## ZrTiTa2Si2 (Amm2), at 9 GPa
SCAN results
density of states within about 0.2 eV of the Fermi level: 0.736 states/eV per atom

## W4S3Se5 (Pm), +2.4% shear strain between [010] and [001]
PBE+D3(BJ) results
mean distance to the nearest neighbour: 2.459 Å
shortest distance from S to its first shell of neighbours: 2.404 Å
longest distance from S to its first shell of neighbours: 2.418 Å

## LaScO3 (P3m1), at 3 GPa
DFT (PBEsol) results
lowest optical phonon at the zone centre (negative if imaginary): 140.3 cm⁻¹
mean electronic relative permittivity: 5.124
long-wavelength refractive index (mean over directions): 2.264
birefringence (extraordinary less ordinary index): -0.055
expt.: LaScO3 (Pnma): refractive index = 2.11 (film, ellipsometry at 400 nm)

## Be2TaVB2 (P-6m2)
MACE-MPA-0 (machine-learned potential) results
bulk modulus: 318 GPa

## SnS (P63/mmc)
DFT-LDA results
density of states within about 0.2 eV of the Fermi level: 0.219 states/eV per atom
mean Fermi velocity: 6.867 10⁵ m/s
energy relative to the Pnma structure: 118.1 meV/atom
shear modulus (Hill average): 24.19 GPa
Young's modulus (Hill average): 63.60 GPa
Poisson's ratio (Hill average): 0.315
expt.: SnS (Pnma): shear modulus = 23.11 GPa (polycrystal, 97% dense, ultrasonic speeds), Young's modulus = 39.6 GPa (ultrasonic pulse echo), Poisson's ratio = 0.251 (polycrystal, 97% dense, ultrasonic longitudinal and transverse speeds)

## delafossite CuInO2 (R-3m)
DFT (PBEsol) results
mean electron effective mass: 0.49 m_e

## AuAg9In2 (Cmmm), +3.38% shear strain between [001] and [010]
LAK results
theoretical band gap: 0.00 eV

## IrNi2Si6 (P-3m1)
DFT (r2SCAN) results
theoretical band gap: 0.00 eV

## BNbC2 (P3m1)
DFT (PBEsol) results
theoretical band gap: 0.00 eV

## Ta2Nb2CN3 (P4/mmm), at 2 GPa
DFT (r2SCAN) results
density of states within about 0.2 eV of the Fermi level: 0.451 states/eV per atom

## NbWS2Se2 (P-6m2), +1.5% uniaxial strain along [11-20]
PBE+D3(BJ) results
volume: 19.3 Å³/atom

## MgZnO2 (Cmmm)
DFT (PBEsol) results
remark: without LO-TO splitting
highest zone-center phonon frequency: 590 cm-1

## Al2SeS, sheet, +3% biaxial strain in its plane
HSE06@PBE results
theoretical smallest direct gap: 3.437 eV

## SnSi7C8 (R3m), +2% biaxial strain in the (0001) plane
DFT (PBE) results
hole mass (harmonic mean over directions): 0.630 m_e
energy relative to the unstrained cell: 13.65 meV/atom
mean in-plane stress, positive in tension: 9.480 GPa

## CuSnO2 (P4mm), -3% uniaxial strain along [100], other dimensions held
LDA+SOC results
density of states within about 0.2 eV of the Fermi level: 0.401 states/eV per atom
mean Fermi velocity: 3.601 10⁵ m/s

## TiMoN2 (P-6), +1.6% biaxial strain in the (0001) plane
TPSS results
theoretical band gap: 0.00 eV

## Zn2HfSnO6 (R3)
DFT (PBE) results
theoretical smallest direct gap: 2.756 eV

## Sr4La2Mn6O13 (Fmmm)
DFT (r2SCAN) results
largest spin moment on one atom: 4.210 μB

## TiMnCuP (I41/amd)
DFT (PBE) results
theoretical gap between filled and empty bands at the mesh's k-points, which can be wider than the band gap (0 if under 0.1 eV): 0.00 eV

## Co2AlGa (Fm-3m)
DFT (PBEsol) results
density of states within about 0.2 eV of the Fermi level: 0.585 states/eV per atom
mean Fermi velocity: 2.780 10⁵ m/s
shear modulus (Hill average): 96.77 GPa
Young's modulus (Hill average): 249.8 GPa
elastic constant C11: 272.0 GPa
elastic constant C12: 162.0 GPa

## Zn2NI (P3m1)
GW (G₀W₀@PBE) results
theoretical smallest direct gap: 0.752 eV

## CuAg7O4 (R-3m)
CHGNet 0.3.0 (machine-learned potential) results
volume: 17.9 Å³/atom

## SrInSi2 (P4/mmm), at 0.5 GPa
DFT (PBE) results
density of states within about 0.2 eV of the Fermi level: 0.438 states/eV per atom

## zinc-blende BP (F-43m), -0.5% uniaxial strain along [111]
GW (G₀W₀@PBE) results
theoretical smallest direct gap: 4.270 eV
expt.: BP (F-43m): smallest direct gap = 4.25 eV (film, photo- and electroreflectance)

## layered hexagonal AlN, at 10 GPa
DFT (PBEsol) results
theoretical band gap: 3.68 eV
expt.: AlN (wurtzite, P63mc) at ambient pressure: band gap = 6.2 eV (300 K, direct)

## Ag2CO3 (P-1)
DFT (PBE) results
volume: 14.7 Å³/atom
expt.: Ag2CO3 (P21/m): volume = 12.57 Å³/atom (diffraction)

## MgPdF4 (Cmmm), -1% biaxial strain in the (010) plane
PET-MAD-S 1.6 (machine-learned potential) results
volume: 12.2 Å³/atom

## Na2S (Pnma)
DFT (r2SCAN) results
energy relative to the P63/mmc structure: -59.92 meV/atom

## ZrSnSe4 (Imma), +2% biaxial strain in the (100) plane
MACE-MPA-0 (machine-learned potential) results
volume: 29.1 Å³/atom

## CsPbSnF5 (Fmmm)
PET-MAD-S 1.6 (machine-learned potential) results
remark: without LO-TO splitting
highest zone-center phonon frequency: 415 cm-1

## ZrN (P63/mmc)
DFT (PBE) results
volume: 12.1 Å³/atom
expt.: ZrN (Fm-3m): volume = 11.99 Å³/atom (diffraction)

## MnSeO4 (Cmcm)
DFT (PBEsol) results
remark: not the ground state
volume: 13.0 Å³/atom
expt.: MnSeO4 (Pnma): volume = 13.39 Å³/atom (diffraction)